1. Sn₂Te₃ (R-3m, rhombohedral), +2.4% biaxial strain parallel to (0001): r²SCAN theoretical band gap 0.00 eV
2. Ba₃SrPd₄Te₄ (C2, monoclinic), +0.75% biaxial strain parallel to (010): HSE theoretical smallest direct gap 0.812 eV
3. layered lithium niobite: GGA-PBEsol volume 9.4 Å³/atom; vs experiment: volume = 9.66 Å³/atom (diffraction)
4. C6H18Cr2N12 (R-3), +0.8% uniaxial strain along [1-100]: r²SCAN+rVV10 largest spin moment on one atom 2.697 μB, energy relative to the unstrained cell 0.051 meV/atom, uniaxial stress, positive in tension 0.157 GPa
5. Y₄PSe₂Te (P2/m, monoclinic): MACE-MPA-0 (machine-learned potential) bulk modulus 70 GPa
6. NpAl₃ (Pm-3m, cubic): HSE (remark: not the ground state; doubtful; without LO-TO splitting) highest zone-center phonon frequency 276 cm-1
7. Ti₂Ir₂Co₂ZnAl (P-4m2, tetragonal): r²SCAN+rVV10 net magnetic moment 0.13 μB/atom
8. TaB₁₂ (Fm-3m, cubic): BEEF-vdW Poisson's ratio (Hill average) 0.206, longitudinal speed of sound in a polycrystal 9.601 km/s, transverse speed of sound in a polycrystal 5.844 km/s, elastic Debye temperature 977.8 K
9. Ru₂Ni₃Al₃Si₂ (Amm2, orthorhombic), +2% biaxial strain parallel to (001): HSE density of states within about 0.2 eV of the Fermi level 0.193 states/eV per atom, energy relative to the unstrained cell 11.69 meV/atom, mean in-plane stress, positive in tension 7.521 GPa
10. Y₄BiSbS₄ (P4/mmm, tetragonal): GGA-PBEsol density of states within about 0.2 eV of the Fermi level 0.526 states/eV per atom
11. Ge₂H₁₂Ga₂N₂ (P2₁/c, monoclinic): rSCAN theoretical band gap 3.97 eV
12. YSc₄InN₆ (P2/m, monoclinic): r²SCAN mean electron effective mass 0.31 m_e